Simulation summary

Calculations on Ni3Pd2PtSi3 [Amm2, #38] (-0.8% biaxial strain in the (010) plane) with PET-OMAD-S (machine-learned potential) yield a V/N of 12.3 Å³/atom. With SevenNet-0 (machine-learned potential), we obtain for SnTi2PbO6 [P4/mmm, #123] (at 6 GPa) a V/N of 12.0 Å³/atom. Calculations on ordered Sn0.25Si0.75 [R3m, #160] (+0.5% uniaxial strain along [11-20]) with GGA-PBEsol yield a V/N of 23.4 Å³/atom. With r²SCAN, we obtain for BiNaO2 [C2/c, #15] a V/N of 15.5 Å³/atom. In experiments on it, the volume is 15.60 Å³/atom (diffraction). With GGA-PBE, we obtain for InZn2Co9 [I4mm, #107] a V/N of 12.1 Å³/atom. With GGA-PBE, we obtain for fluorite-type SnO2 [Fm-3m, #225] a V/N of 11.4 Å³/atom. Experiment gives SnO2 (P42/mnm) a volume of 11.92 Å³/atom (diffraction). Calculations on Sn5MgO6 [P4mm] (+1.6% biaxial strain in the (001) plane) with DFT-LDA yield a V/N of 17.0 Å³/atom. Calculations on SrNi2Ge2 [I4/mmm] (+1% uniaxial strain along [001]) with PET-OMat-S (machine-learned potential) yield a V/N of 18.2 Å³/atom. With GFN1-xTB (tight binding), we obtain for ScB4N5 [R3m, #160] a V/N of 6.8 Å³/atom. With GGA-PBE, we obtain for cubic TaKO3 (-1.6% biaxial strain in the (001) plane) a V/N of 12.5 Å³/atom. In the lab, unstrained TaKO3 (Pm-3m) shows a volume of 12.69 Å³/atom (298 K, diffraction). Calculations on FeBiSc2O6 [R3, #146] (+1.5% biaxial strain in the (11-20) plane) with PET-OMat-S (machine-learned potential) yield a V/N of 12.7 Å³/atom. Calculations on Sn4S2SeTe [Pm] with rev-vdW-DF2 yield a V/N of 27.6 Å³/atom.